crystal & space group & functional & atomic volume [Å3/atom] & experimental value \\
\hline
Nb$_{11}$Pt$_{5}$ intermetallic & I$\bar{4}$2m, no. 121 & DFT (r2SCAN) & 17 & - \\
K$_{3}$Na$_{3}$(NO$_{2}$)Br$_{5}$ & P$\bar{1}$, no. 2 & DFT (r2SCAN) & 27 & - \\
Ca$_{2}$GaGeN & P2$_{1}$/m, no. 11 & DFT (r2SCAN) & 20 & - \\
chalcopyrite silver thioaluminate & - & DFT (r2SCAN) & 21 & volume 20.80 Å³/atom (diffraction) \\
Sc2Nb3 & I4/mmm & DFT-PBE & 20 & - \\
BiFeS (bismuth iron sulfide) & P2$_{1}$/c, no. 14 & DFT (r2SCAN) & 20 & - \\
Mo$_{2}$SBr$_{2}$ & Cmcm, no. 63 & r2SCAN+rVV10 & 23 & - \\
CaPbO$_{3}$ (calcium metaplumbate) & Ima2, no. 46 & DFT (r2SCAN) & 14 & - \\
CsNaCdSe$_{2}$ (cesium sodium cadmium selenide) & I$\bar{4}$m2, no. 119 & r2SCAN+rVV10 & 30 & - \\
AgNbS$_{2}$ (silver niobium sulfide) & P6$_{3}$/mmc, no. 194 & r2SCAN+rVV10 & 17 & - \\
Li$_{2}$NbSbO$_{6}$ & P$\bar{1}$, no. 2 & DFT (r2SCAN) & 12 & - \\
LiPt$_{2}$Be intermetallic & P4/mmm, no. 123 & DFT (r2SCAN) & 12 & - \\
RbKPb$_{2}$O$_{3}$ (rubidium potassium lead oxide) & R32, no. 155 & hybrid DFT (HSE06) & 24 & - \\
LuYS$_{2}$ (lutetium yttrium sulfide) & R$\bar{3}$m, no. 166 & DFT (r2SCAN) & 20 & - \\
K$_{2}$PdPt intermetallic & Pmma, no. 51 & optB86b-vdW & 31 & - \\
Sr$_{2}$CoH$_{4}$ (strontium cobalt hydride) & I4/mmm, no. 139 & DFT (r2SCAN) & 14 & - \\
KCoO2 & P4/nmm & r2SCAN+U & 14 & volume 14.36 Å³/atom (diffraction) \\
spinel cadmium aluminum selenide & - & hybrid DFT (HSE06) & 23 & CdAl2Se4 (I-4): volume 25.20 Å³/atom (diffraction) \\
K$_{2}$ZnSnSe$_{4}$ (potassium zinc tin selenide) & I$\bar{4}$2m, no. 121 & DFT (r2SCAN) & 28 & - \\
ThCr2Si2-type BaRu$_{2}$As$_{2}$ & - & DFT (r2SCAN) & 21 & - \\
NaLaTe$_{2}$ (sodium lanthanum telluride) & P$\bar{4}$2$_{1}$m, no. 113 & DFT (r2SCAN) & 36 & - \\
SnNb2O6 & C2/c & r2SCAN+rVV10 & 13 & volume 12.87 Å³/atom (diffraction) \\
MgCd(OH)$_{4}$ & P$\bar{3}$m1, no. 164 & r2SCAN+rVV10 & 9 & - \\
CsRbSeO$_{4}$ & Cmcm, no. 63 & DFT (r2SCAN) & 22 & - \\